## hexagonal Hf$_3$Sn (P6$_3$/mmc)
HSE06 results
remark: doubtful: the cell is unstable against strain in DFT
elastic modulus C$_{11}$: 123.1 GPa
elastic modulus C$_{12}$: 170.4 GPa
elastic modulus C$_{13}$: 67.15 GPa
elastic modulus C$_{33}$: 222.5 GPa
elastic modulus C$_{44}$: 46.60 GPa

## rhombohedral AuCN (R3m)
MACE-MPA-0+D3(BJ) (machine-learned potential) results
elastic modulus C$_{11}$: 10.59 GPa
elastic modulus C$_{12}$: 13.85 GPa
elastic modulus C$_{13}$: 9.11 GPa
elastic modulus C$_{33}$: 551.4 GPa
elastic modulus C$_{44}$: -4.64 GPa

## cubic MgTaRuAu (F-43m)
MACE-MPA-0 (machine-learned potential) results
remark: doubtful: the cell is unstable against strain in DFT
elastic modulus C$_{11}$: 141.5 GPa
elastic modulus C$_{12}$: 165.8 GPa
elastic modulus C$_{44}$: 52.26 GPa

## trigonal CaZn$_2$O$_3$ (P3m1)
PBEsol results
elastic modulus C$_{11}$: 159.1 GPa
elastic modulus C$_{12}$: 94.66 GPa
elastic modulus C$_{13}$: 76.39 GPa
elastic modulus C$_{33}$: 202.1 GPa
elastic modulus C$_{44}$: -4.00 GPa

## BePb4S3Se2 (I4/mmm)
PET-OMAD-S (machine-learned potential) results
remark: doubtful: the cell is unstable against strain in DFT
elastic modulus C$_{11}$: 59.84 GPa
elastic modulus C$_{12}$: 34.70 GPa
elastic modulus C$_{13}$: 6.21 GPa
elastic modulus C$_{33}$: 61.72 GPa
elastic modulus C$_{44}$: -3.87 GPa

## tetragonal Ti$_5$WZn$_2$ (I4/mmm)
HSE06 results
remark: doubtful: the cell is unstable against strain in DFT
elastic modulus C$_{11}$: 207.9 GPa
elastic modulus C$_{12}$: 98.03 GPa
elastic modulus C$_{13}$: 117.8 GPa
elastic modulus C$_{33}$: 158.3 GPa
elastic modulus C$_{44}$: 102.8 GPa

## rhombohedral Co$_3$Ni$_3$In$_2$ (R3m)
PET-OMat-S (machine-learned potential) results
elastic modulus C$_{11}$: 215.4 GPa
elastic modulus C$_{12}$: 123.0 GPa
elastic modulus C$_{13}$: 100.2 GPa
elastic modulus C$_{33}$: 248.7 GPa
elastic modulus C$_{44}$: 19.00 GPa

## cubic ZrCu$_3$S$_4$ (P-43m), fixed ZrAg$_3$S$_4$ cell
PET-OMat-S (machine-learned potential) results
elastic modulus C$_{11}$: 36.84 GPa
elastic modulus C$_{12}$: -5.69 GPa
elastic modulus C$_{44}$: -4.36 GPa

## W (I4/mmm)
PET-MAD-S 1.6 (machine-learned potential) results
remark: doubtful: the cell is unstable against strain in DFT
elastic modulus C$_{11}$: 489.0 GPa
elastic modulus C$_{12}$: 156.2 GPa
elastic modulus C$_{13}$: 146.7 GPa
elastic modulus C$_{33}$: 441.6 GPa
elastic modulus C$_{44}$: 13.34 GPa

## tetragonal HfTiN$_2$H$_2$ (P4mm)
MACE-MPA-0 (machine-learned potential) results
elastic modulus C$_{11}$: 114.9 GPa
elastic modulus C$_{12}$: 242.6 GPa
elastic modulus C$_{13}$: 15.31 GPa
elastic modulus C$_{33}$: 177.1 GPa
elastic modulus C$_{44}$: -70.41 GPa

## hexagonal KHfCl$_3$ (P6$_3$/mmc)
PET-OMat-S (machine-learned potential) results
elastic modulus C$_{11}$: 22.97 GPa
elastic modulus C$_{12}$: 13.25 GPa
elastic modulus C$_{13}$: 10.05 GPa
elastic modulus C$_{33}$: 78.38 GPa
elastic modulus C$_{44}$: -2.50 GPa

## tetragonal AgCu$_2$PSe$_4$ (P-42m), fixed AgCu$_2$VSe$_4$ cell
MACE-MPA-0 (machine-learned potential) results
elastic modulus C$_{11}$: 26.53 GPa
elastic modulus C$_{12}$: 14.98 GPa
elastic modulus C$_{13}$: 14.96 GPa
elastic modulus C$_{33}$: 38.37 GPa
elastic modulus C$_{44}$: -3.38 GPa

## SnHgS2 (P3m1)
r2SCAN results
remark: doubtful: the cell is unstable against strain in DFT
elastic modulus C$_{11}$: 83.36 GPa
elastic modulus C$_{12}$: 23.45 GPa
elastic modulus C$_{13}$: 3.19 GPa
elastic modulus C$_{33}$: 15.45 GPa
elastic modulus C$_{44}$: -5.70 GPa

## cubic Ag$_2$Se (Pn-3m)
PET-OMAD-S (machine-learned potential) results
elastic modulus C$_{11}$: 38.13 GPa
elastic modulus C$_{12}$: 47.31 GPa
elastic modulus C$_{44}$: -1.12 GPa

## cubic YVO$_3$ (Pm-3m)
r2SCAN results
remark: doubtful
elastic modulus C$_{11}$: 189.2 GPa
elastic modulus C$_{12}$: 213.6 GPa
elastic modulus C$_{44}$: 54.26 GPa
largest local magnetic moment (spin contribution): 1.720 μB
expt.: YVO3 (distorted perovskite, below 71 K, Pnma): ordered moment = 1.6 μB (for V, neutron scattering)

## cubic RuPt (Pm-3m)
optB88-vdW results
remark: doubtful: the cell is unstable against strain in DFT
elastic modulus C$_{11}$: 139.6 GPa
elastic modulus C$_{12}$: 313.6 GPa
elastic modulus C$_{44}$: 168.6 GPa